Simulation summary

[PBEsol] Ga2Al3P2As3 (Cm), Si substituting for Al (site 3 of 3), 16.7% Si: calculated width of the largest electronic gap close to E_F = 1.205 eV, calculated HOMO-LUMO gap = 0.000 eV
[PBE] ZnSnPAs (Cc), (010) surface, 8.2 Å film: conduction band minimum below the vacuum level = 4.4 eV
[PBE+D3] tetragonal barium tetrafluorostannate: calculated minimum direct energy gap = 3.667 eV
[r2SCAN] In2GaSe3, sheet: conduction band minimum below the vacuum level = 3.7 eV
[r2SCAN] NaLiCl₂ (P4/mmm): electron effective mass = 0.44 m_e
[LDA] Y₂Ti₂GeSi (P4mm), point defect Al_Ge, substituted fraction x = 1/4: DOS within ~0.4 eV of E_F = 1.117 states/eV per atom
[PET-MAD-S 1.6 (machine-learned potential)] Ir₂Al₉ (P2₁/c): atomic volume = 16 Å³ per atom; vs measured: volume = 16.23 Å³/atom (diffraction)
[PBE] NbW₂ (P3̄m1): cell length a = 4.555 Å, unit cell dimension c = 2.778 Å, volumetric mass density = 15.32 g/cc, mean nearest-neighbour (NN) spacing = 2.778 Å, mean separation ⟨d⟩ between tungsten and its 8 closest neighbors = 2.785 Å
[HSE03] PtS2 (P-3m1), sheet, 3 layers: ionisation energy = 5.8 eV
[PBE+D3(BJ)+SOC] β-gallium selenide (P6₃/mmc), sheet, N = 3 layers: calculated minimum direct energy gap = 1.308 eV; vs measured: bulk GaSe (P63/mmc): smallest direct gap = 1.97 eV (powder, diffuse reflectance)
[PET-MAD-S 1.6 (machine-learned potential)] HfWN2 (P-6m2), (11-20) surface, 5.9 Å film: surface energy = 2.7 J/m2
[PBE] Au₂InSb (P2₁/m) (remark: doubtful): DOS within ~0.2 eV of E_F = 0.397 states/eV per atom